* Sr2Cr3As2O2 in I-4m2, at 8 GPa: HSE density of states within about 0.2 eV of the Fermi level 0.184 states/eV per atom, spin polarisation near the Fermi level 4.35 %, largest spin moment on one atom 3.594 μB [observed: Sr2Cr3As2O2 (I4/mmm) at ambient pressure: ordered moment = 2.68 μB (for Cr, neutron powder diffraction)]
* BaAgIn2 in R3m: r²SCAN formation energy -0.41 eV per atom
* Ca2IrH5 in I4mm: PET-OMAD-S (machine-learned potential) volume 11.3 Å³ per atom
* Mo2RhCu in Pmmm: GGA-PBEsol resistivity at 300 K 13.5 μΩ cm
* MoFe2ScN in P4/mmm: PBEsol+DMFT largest lasting moment of a d shell in the paramagnet 1.367 μB, largest instantaneous moment of a d shell 2.146 μB, mass enhancement of the quasiparticles 2.628
* MgSnTe2 in R-3m, at 1.5 GPa: HSE calculated band gap 0.00 eV
* TiIrRhCd in F-43m: r²SCAN (remark: without LO-TO splitting) highest zone-center phonon frequency 206 cm⁻¹
* ZnNb2B6 in P6/mmm: HSEsol (remark: without LO-TO splitting) highest zone-center phonon frequency 906 cm⁻¹